{"compound": "PdSi2P3", "space_group": "Imm2", "method": "PBEsol", "bulk modulus [GPa]": 110}
{"compound": "Pb₃SiO₈", "space_group": "Immm, orthorhombic", "method": "r2SCAN", "energy of formation [eV per atom]": -1.31}
{"compound": "SrPbAlNbO₆", "space_group": "F4̄3m, cubic", "method": "OFR2", "volume [Å³ per atom]": 11.9}
{"compound": "In₄AlP₅", "space_group": "Imm2, orthorhombic", "method": "PBEsol", "hole mass (harmonic mean over directions) [m_e]": 0.186, "shear modulus (Hill average) [GPa]": 34.57, "Young's modulus (Hill average) [GPa]": 89.13, "Poisson's ratio (Hill average)": 0.289, "Vickers hardness (empirical estimate) [GPa]": 5.220}
{"compound": "MgCd2S2Te", "space_group": "P3m1", "system": "+4.5% biaxial strain in the (0001) plane", "method": "PBEsol", "remark": "without LO-TO splitting", "top optical phonon [cm⁻¹]": 286}
{"compound": "SrCaF₄", "space_group": "R3̄m, rhombohedral", "method": "PET-MAD-S 1.6 (machine-learned potential)", "mean lattice thermal conductivity at 300 K [W/(m K)]": 4.296, "lattice thermal conductivity across the c axis at 300 K [W/(m K)]": 4.391, "lattice thermal conductivity along the c axis at 300 K [W/(m K)]": 4.107, "mean lattice thermal conductivity at 300 K with a single isotope of each element [W/(m K)]": 4.302, "measured": "SrCaF4 (alloy, Fm-3m): thermal conductivity = 3.38 W/(m K) (295 K)"}
{"compound": "CuHg₂BS₄", "space_group": "I4̄, tetragonal", "system": "+1.5% [100] uniaxial strain", "method": "vdW-DF3-opt1", "remark": "doubtful: the gap is so narrow that the bands may be crossed or inverted", "theoretical band gap [eV]": 0.08}
{"compound": "RbY₂CsS₄", "space_group": "P6̄m2, hexagonal", "method": "PBEsol", "remark": "without LO-TO splitting", "top optical phonon [cm⁻¹]": 305}
{"compound": "TiFeO₃", "space_group": "Amm2, orthorhombic", "method": "HSE06", "lowest optical phonon at the zone centre (negative if imaginary) [cm⁻¹]": 39.06}
{"compound": "ZnPSe₂S", "space_group": "P1̄, triclinic", "method": "rVV10", "theoretical band gap [eV]": 1.12}
{"compound": "NaIn₂GaI₄", "space_group": "P2/m, monoclinic", "system": "-1.5% [001] uniaxial strain", "method": "PBEsol", "energy relative to the unstrained cell [meV/atom]": 0.342, "uniaxial stress, positive in tension [GPa]": -0.199}
{"compound": "HfS", "space_group": "I4₁md, tetragonal", "system": "under biaxial strain of -1% in the (001) plane", "method": "MACE-MPA-0+D3(BJ) (machine-learned potential)", "energy relative to the unstrained cell [meV/atom]": 3.638, "mean in-plane stress, positive in tension [GPa]": -3.508}